First-principles data

Task: estimate the PET-OMat-S (machine-learned potential) result for trigonal Pb1 Se1 Te1 Zn1 (P3m1) (on the lattice of CdZnSeTe).
Answer: softest optical mode frequency at q = 0 (negative if unstable) -32.13 cm⁻¹

Task: estimate the r2SCAN meta-GGA result for orthorhombic Hf1 O8 Si2 Ti1 (C222) (-1.5% uniaxial strain along [010]).
Answer: volume 11 A^3/atom

Q: What does HSE06+D3(BJ) give for orpiment (As2S3)?
A: The calculated band gap is 2.8 eV.
When As2S3 (P21/c) is measured, the band gap is 2.5 eV (monoclinic).

Task: estimate the r2SCAN meta-GGA result for hexagonal Cu2 Si1 (P-62m).
Answer: bulk resistivity at room temperature 16 μΩ cm

Task: estimate the r2SCAN+SOC result for rhombohedral Cu1 Ge1 Sb1 Te1 (R3m) (+1.2% shear strain between [0001] and [11-20]).
Answer: density of states within about 0.2 eV of the Fermi energy 0.175 states/eV per atom and average electron speed at the Fermi level 4.760 10⁵ m/s

Task: estimate the DFT (PBEsol) result for half-Heusler DyPdBi (remark: not the ground state).
Answer: volume 24 A^3/atom

Q: What does r2SCAN+D4 give for monoclinic Al4 S1 Se3 (Cm)?
A: The formation energy from the elements is -0.9 eV per atom.

Q: What does DFT (PBEsol) give for TlIn4Cl2Br3 (C2/m) (remark: doubtful)?
A: The average ε∞ is 6.537 and the n_avg (long-wavelength limit, mean over directions) is 2.557.

Q: What does r2SCAN meta-GGA give for tetragonal Al4 Ni3 Ru1 (P4/mmm)?
A: The softest optical mode frequency at q = 0 (negative if unstable) is 112.8 cm⁻¹.

Q: What does rVV10 give for tetradymite-type Sb2SeTe2 (at 4 GPa) (remark: without LO-TO splitting)?
A: The highest-frequency Γ mode without LO–TO splitting is 178 cm⁻¹.
When Sb2SeTe2 (rhombohedral tetradymite-type, R-3m) at ambient pressure is measured, the highest zone-centre phonon is 168 cm⁻¹ (300 K, polarised micro-Raman).

Task: estimate the WC result for tetragonal In2 Se1 Sn1 (I-42d) (remark: doubtful: it includes the strain energy of another functional's geometry).
Answer: formation energy from the elements -0.2 eV per atom

Task: estimate the AM05 result for tetragonal LaVO4 (I41/amd) (+3% uniaxial strain along [001]).
Answer: calculated lowest direct bandgap 2.966 eV